- orthorhombic ordered Mg0.5Zn0.5O in Imma, #74: r²SCAN average volume per atom 9.5 Å³ per atom
- cubic K1 La1 O6 Ti1 Zr1 in F-43m, #216: PET-OMAD-S (machine-learned potential) average volume per atom 12.9 Å³ per atom
- GeTiO3 in Pm-3m: GGA-PBEsol average volume per atom 11.3 Å³ per atom
- CsCl-type MgPd in Pm-3m: GGA-PBE average volume per atom 16.2 Å³ per atom; vs measured: volume 15.78 Å³/atom (diffraction)